With HSE06@PBE, we obtain for carbon dioxide (C2, no. 5) a calculated smallest direct gap of 10.10 eV.
Calculations on Hf2ZrSSe5 (P3m1) (+0.8% biaxial strain in the (0001) plane) with HSE yield a calculated smallest direct gap of 1.657 eV.
With HSE06@PBE, we obtain for beta-sodium disulfide (P6₃/mmc, no. 194) (+3% biaxial strain in the (11-20) plane) a calculated smallest direct gap of 2.174 eV.
Calculations on O3-ScNaO₂ (+1.2% uniaxial strain along [0001]) with GGA-PBE yield a calculated smallest direct gap of 4.648 eV.
With GGA-PBE, we obtain for ZrTiO4 (Cmmm) (+1% biaxial strain in the (001) plane) a calculated smallest direct gap of 2.215 eV. Experiment gives unstrained ZrTiO4 (alloy, Pbcn) a band gap of 3.65 eV (diffuse reflectance at room temperature).
Calculations on GaSc₂Y₃N₆ (P3m1, no. 156) with HSE yield a calculated smallest direct gap of 1.915 eV.
With MS2, we obtain for cubic perovskite rubidium lead iodide a calculated smallest direct gap of 1.270 eV.
Calculations on InGaAl3P5 (Imm2) (+2.4% biaxial strain in the (010) plane, other dimensions held) with r²SCAN yield a calculated smallest direct gap of 1.683 eV.
With HSE06+D3(BJ), we obtain for Si3P4 (P63/m) (at 3 GPa) a calculated smallest direct gap of 0.599 eV.
Calculations on Ga₂B₂N₃As (Pmm2, no. 25) with r2SCAN+rVV10 yield a calculated smallest direct gap of 1.391 eV.
With optB88-vdW, we obtain for Al₂Ga₂PAs₃ (P4̄m2, no. 115) (+1% biaxial strain in the (001) plane) a calculated smallest direct gap of 1.108 eV.
Calculations on GeSi₂N₄ (R3m, no. 160) (+1.5% uniaxial strain along [0001]) with HSE03 yield a calculated smallest direct gap of 3.528 eV.